Calculated properties

| compound | symmetry | case | measured | theory | remark | K_0 [GPa] |
|---|---|---|---|---|---|---|
| Ba2TiSnO6 | Fm-3m | - | - | PBE | - | 148 |
| CuAu-ordered Ga0.5Al0.5As | - | - | - | PET-OMAD-S (machine-learned potential) | - | 65 |
| Zr4S5TeSe2 | Cm | - | - | PET-MAD-S 1.6 (machine-learned potential) | - | 41 |
| Li2Ba2Mg2O5 | P-3m1 | - | - | rigid-ion Morse (force field) | - | 96 |
| K4HI3 | P4/mmm | - | - | PBEsol | - | 12 |
| BiSbTe3 | R3m | - | - | PBE+D3(BJ) | - | 40 |
| PtRuNi2Si4 | Pm | - | - | PET-OMat-S (machine-learned potential) | - | 181 |
| NaCdC12 | P6/mmm | - | - | GFN1-xTB (tight binding) | - | 109 |
| zinc-blende GaAs | F-43m | - | bulk modulus 74.7 GPa | PBEsol | - | 67 |
| CdZnSe2 | Pmc21 | - | - | PBE | - | 50 |
| zinc-blende GaSb | F-43m | - | bulk modulus 56.3 GPa (zincblende) | PBE+D3(BJ) | - | 51 |
| fcc cobalt | - | - | bulk modulus 187 GPa (fcc) | PBE | - | 207 |
| L12 AgPt3 | Pm-3m | - | - | PET-OMat-S (machine-learned potential) | - | 191 |
| ordered Ba0.5Sr0.5H2 | P4/mmm | - | - | LDA | - | 37 |
| MoPdGe | P-62m | - | - | MACE-MPA-0 (machine-learned potential) | doubtful: it relaxed to a cell whose proportions differ from the given one's by over 8% | 200 |
| LaAlGe | I41md | - | - | r²SCAN | - | 76 |
| K5AgSe3 | P-62m | - | - | SevenNet-l3i5 (machine-learned potential) | - | 20 |
| Al5GaN6 | P3m1 | - | - | MACE-MPA-0+D3(BJ) (machine-learned potential) | - | 182 |
| CsCl-type MgLa | - | - | - | PBE | - | 35 |
| In2PAs | Cm | - | - | GFN1-xTB (tight binding) | - | 60 |
| nickel monoaluminide | P4/mmm | at the lattice parameters of TiAl | unstrained NiAl (Pm-3m): bulk modulus 158 GPa | EAM (force field) | - | 45 |
| ordered Cd0.5Hg0.5I2 | P-4m2 | - | - | PBE+D3 | - | 14 |
| PtNi3Si8 | P4/mmm | - | - | SevenNet-l3i5 (machine-learned potential) | - | 164 |
| cubic perovskite rubidium lead triiodide | - | - | - | MS2 | - | 17 |